Calculated properties

At the CHGNet 0.3.0 (machine-learned potential) level, Fe3Ge in Pm-3m shows a mean atomic volume of 12 Å³ per atom. In experiments on Fe3Ge (P63/mmc), the volume is 12.21 Å³/atom (diffraction).

According to PET-OMat-S (machine-learned potential), InAg in P-3m1, trigonal has a mean atomic volume of 22 Å³ per atom.